Simulation summary

SrNiIrSn₂ (P4/nmm) by r2SCAN meta-GGA => volume per atom 22 Å³/atom
Ba4CeRh3O12 (C2/m) by r2SCAN meta-GGA => volume per atom 15 Å³/atom
C₁₆H₁₈ (P2₁/c) by r2SCAN+rVV10 => volume per atom 8 Å³/atom; vs observed: volume = 9.42 Å³/atom (293 K, diffraction)
HfTi₂Ru (P4/mmm) by r2SCAN meta-GGA => volume per atom 17 Å³/atom
argentic fluoride (AgF₂) (Pbcn) by r2SCAN+rVV10 => volume per atom 13 Å³/atom; vs observed: AgF2 (Pbca): volume = 13.80 Å³/atom (diffraction)
Tl2AgICl6 (C2/m) by r2SCAN+rVV10 => volume per atom 31 Å³/atom
SrAg2MnCl6 (R-3) by r2SCAN+U+rVV10 => volume per atom 26 Å³/atom
K₃FeAs₂O₆ (P-3m1) by r2SCAN+U => volume per atom 16 Å³/atom
double perovskite La₂MnCrO₆ by r2SCAN+U => volume per atom 12 Å³/atom
NiZnGa₄ (I4/mcm) by r2SCAN meta-GGA => volume per atom 15 Å³/atom
Sr₄Mg₃Pd₂ (C2/m) by r2SCAN meta-GGA => volume per atom 32 Å³/atom
CsK₂Mo₃F₁₂ (R-3m) by r2SCAN+U => volume per atom 19 Å³/atom
Rb2PuTa3O12 (R-3m) by r2SCAN meta-GGA => volume per atom 16 Å³/atom
GdMgCuAs₂ (P3m1) by r2SCAN meta-GGA => volume per atom 21 Å³/atom
CrPd3Au2 (Cmmm) by r2SCAN meta-GGA => volume per atom 16 Å³/atom
Fe₇Ni₅P₄ (P1) by r2SCAN meta-GGA => volume per atom 11 Å³/atom